Formula  Symmetry  System  Functional  Result  expt.
Ru2TiAl  I4/mmm, tetragonal  -  r²SCAN  density 8.31 g cm⁻³; formation energy with respect to competing phases -3 meV per atom; cohesive energy 6.05 eV per atom; electronic density of states at the Fermi level N(E_F) 0.77 per eV per atom  -
W3SeS5  Cmc2_1, orthorhombic  -  r²SCAN+rVV10  bulk elastic modulus 58 GPa  -
Mg5ZnN4  Pmmn, orthorhombic  -  HSE  total magnetic moment per atom 0.0 Bohr magnetons per atom  -
Ag2CdSnSe4  I-4, tetragonal  -  HSE  computed E_g 0.9 eV  -
GdRh3  R-3m, rhombohedral  neutral Rh monovacancy, rhodium-rich environment  r²SCAN  formation enthalpy 1.1 eV  -
Li2Al2VO5  P-1, triclinic  -  r²SCAN+U  bulk elastic modulus 163 GPa  -
Heusler Pd2TiSn  -  -  r²SCAN  total magnetic moment per atom 0.0 Bohr magnetons per atom  -
Ti5MoGa3  P6_3/mcm, hexagonal  -  r²SCAN  modulus of rigidity (G) 75 GPa; Young's modulus E 191 GPa  -
ScTe2  P-3m1, trigonal  -  vdW-DF-cx  exfoliation energy (E_exf) 27.4 meV Å⁻²  -
YPt  P6_3/mmc, hexagonal  -  r²SCAN with the RPA's correction  RPA-corrected mean E_vac for a set of vacancies 2.00 eV  -
perovskite SrBiO3  -  -  r²SCAN  total magnetic moment per atom 0.0 Bohr magnetons per atom  -
NiMnO3  C2/m  -  HSE  computed E_g 2.5 eV  NiMnO3 (rhombohedral, R-3): band gap 2.2 eV (nanostructure, UV-visible absorption)